First-principles data

At the revPBE+D3 level, CdIn2S4 [Fd-3m] shows an energy of formation of -0.67 eV/atom.
At the PBE+D3 level, scheelite hafnium germanate shows an energy of formation of -2.62 eV/atom.
At the SCAN level, YbP [Fm-3m] shows a lattice constant a of 5.578 Å. In the lab, it shows a = 5.554 Å (NaCl type).
According to SCAN, cerium tritelluride (CeTe₃) [Cmcm] has an energy of formation of -1.12 eV/atom.
According to BLYP, lithium hydroxide (LiOH) [P4/nmm] has a volume of 10.7 Å³/atom. Experimentally, it has a volume of 9.08 Å³/atom (diffraction).
According to r2SCAN, monoclinic copper germanium sulfide [Cc] has a bulk modulus of 82 GPa.
According to vdW-DF3-opt2, laurite (ruthenium disulfide) has a volume of 14.9 Å³/atom. Experimentally, it has a volume of 14.72 Å³/atom (diffraction).
According to HSE06, nickel orthotellurate (Ni₃TeO₆) [R3] has a calculated band gap of 3.53 eV. In the lab, Ni3TeO6 (R3) shows a band gap of 2.6 eV (single crystal, optical transmittance).
According to r²SCAN0, rubidium (Rb) [Im-3m] has a volume of 96.0 Å³/atom. When Rb (Im-3m) is measured, the volume is 88.37 Å³/atom (77 K, diffraction).
At the vdW-DF-cx level, strontium hexaboride (SrB₆) [Pm-3m] shows a lattice constant a of 4.188 Å. In experiments on it, a = 4.2 Å (CaB6 type (D21)).
At the r2SCAN level, pyrophanite (manganese titanate) [R-3] shows a cohesive energy of 6.10 eV per atom.
According to HSE06, Pb₂RbBr₅ [I4/mcm] (using the r2SCAN-rVV10 relaxed structure) has a calculated band gap of 3.84 eV. In the lab, it shows an optical gap of 3.47 eV (polarized optical absorption edge).
At the r²SCAN+D4 level, Ir₂EuSi₂ [I4/mmm] shows a longitudinal speed of sound of 5.06 km/s, a transverse speed of sound of 3.07 km/s and a Debye temperature of 391 K. In the lab, it shows a Debye temperature of 270 K (single crystal, calorimetric, low-temperature specific heat).
According to HSE06, C40 tantalum disilicide has a lattice constant a of 4.775 Å and a lattice constant c of 6.554 Å. Experimentally, it has a = 4.782, c = 6.565 Å (CrSi2 type).
According to MS2, cubic thallium iodide has an energy of formation of -0.56 eV/atom. Experimentally, TlI (Cmcm) has a formation enthalpy of -31.1 kcal/mol (298 K).
At the PBE level, Li2In2GeS6 [Cc] shows a volume of 23.7 Å³/atom. In experiments on Li2In2GeS6 (Cc), the volume is 22.29 Å³/atom (296 K, diffraction).